Computed values

TiRa2PoO6 (R3m, rhombohedral)
functional: HSE06
theoretical least direct gap: 3.84 eV

CsLaW2O8 (P4/nnc)
functional: HSE06
theoretical least direct gap: 6.13 eV
density: 6.02 g/cm³
energy above competing phases: -28 meV/atom

Ba2Fe2OS2F2 (I4/mmm)
functional: r2SCAN
density: 5.17 g/cm³

BaMgZnBi2 (P2/m)
functional: HSE06
theoretical band gap: 0.37 eV

WAcLuO6 (P6322, hexagonal)
functional: r2SCAN
shear modulus: 44 GPa
Young's modulus: 118 GPa

AgF (P63/mmc, hexagonal)
functional: r2SCAN
volume: 14.3 Å³/atom
experiment: AgF (Fm-3m): volume = 14.89 Å³/atom (diffraction)

MgGeO3 (R3c, rhombohedral)
functional: HSE06
theoretical least direct gap: 4.71 eV
experiment: MgGeO3 (Pbca): optical gap = 5.68 eV (polycrystal, 295 K, diffuse reflectance)

BeNaAs (P63/mmc, hexagonal)
functional: DD-RSH-CAM with spin-orbit coupling
theoretical excess of the least direct gap over the band gap by DD-RSH-CAM: 0.29 eV